First-principles data

r2SCAN gives PdPt2NiGe2 (P3m1) (+1.5% uniaxial strain along [1-100]) a V/N of 15.1 Å³ per atom.

r2SCAN gives ordered Cr3Sn0.5Si0.5 (No. 147) a V/N of 12.4 Å³ per atom.

EAM (force field) gives FePt3Ni12 (P4/mmm) (at 6 GPa) a V/N of 11.0 Å³ per atom.

r2SCAN gives ordered AlTa0.5Nb0.5O4 (No. 8) a V/N of 11.8 Å³ per atom.

r2SCAN gives K4Ta3NbO12 (Im-3m) a V/N of 12.8 Å³ per atom.

LDA gives Pb3Cd2S5 (No. 12) a V/N of 22.8 Å³ per atom.

PET-OMAD-S (machine-learned potential) gives Nb4W5 (I4/mmm) a V/N of 16.4 Å³ per atom.

MACE-MPA-0 (machine-learned potential) predicts that Ti2FeN (No. 166) (remark: doubtful: it relaxed to a cell whose proportions differ from the given one's by over 8%) has a V/N of 11.6 Å³ per atom.

PBEsol predicts that Cr4IrRhSi2 (No. 115) (remark: doubtful) has a V/N of 12.1 Å³ per atom.

SevenNet-0 (machine-learned potential) predicts that VCoNiSi3 (No. 160) has a V/N of 13.4 Å³ per atom.

r2SCAN gives Ir2Sn2SeS (Pc) (+1.2% biaxial strain in the (010) plane) a V/N of 20.0 Å³ per atom.

MS-B86bl gives URu3B2 (No. 191) a V/N of 12.7 Å³ per atom. In experiments on URu3B2 (P6/mmm), the volume is 12.81 Å³/atom (diffraction).

PBEsol gives La4Ni3O8 (I4/mmm) (at 6 GPa) a V/N of 12.7 Å³ per atom. In the lab, La4Ni3O8 (I4/mmm) at ambient pressure shows a volume of 13.72 Å³/atom (diffraction).

rev-vdW-DF2 gives Zr3S4Te2 (P-3m1) a V/N of 24.9 Å³ per atom.

MEAM (force field) predicts that L12 FePt3 (Pm-3m) (remark: not the ground state) has a V/N of 14.2 Å³ per atom. As measured, FePt3 (Pm-3m) has a volume of 14.42 Å³/atom (diffraction).

PET-OMat-S (machine-learned potential) gives CsCoC4O4 (No. 82) a V/N of 19.7 Å³ per atom.